Computed values

VOs (Pm-3m) by r²SCAN => K0 295 GPa
Ba1 O6 Pb1 Si2 (Cmcm, orthorhombic) by r²SCAN => K0 68 GPa
potassium metaplumbate (K2PbO3) (P6_3/mcm, hexagonal) by r²SCAN => K0 69 GPa
ditantalum silicide (Ta2Si) (Pnma, orthorhombic) by r²SCAN => K0 221 GPa
Ag8 Au1 (I4/mmm, tetragonal) by r2SCAN+rVV10 => K0 119 GPa
C1 Ti3 Zn3 (Fd-3m, cubic) by r²SCAN => K0 140 GPa
Hf1 Si6 Te8 (R-3, rhombohedral) by r2SCAN+rVV10 => K0 23 GPa
Ag1 In3 La2 (P3m1, trigonal) by r²SCAN => K0 58 GPa
α-PbO2-type germanium(IV) oxide by r2SCAN+rVV10 => K0 269 GPa; vs measured: bulk modulus = 256 GPa (powder, diamond-anvil X-ray diffraction)
Fe4Zn (Fmmm) by r²SCAN => K0 152 GPa
In2 N1 Sr4 (I4_1/amd, tetragonal) by r²SCAN => K0 37 GPa
Ge2 La3 Si2 (Immm, orthorhombic) by r²SCAN => K0 75 GPa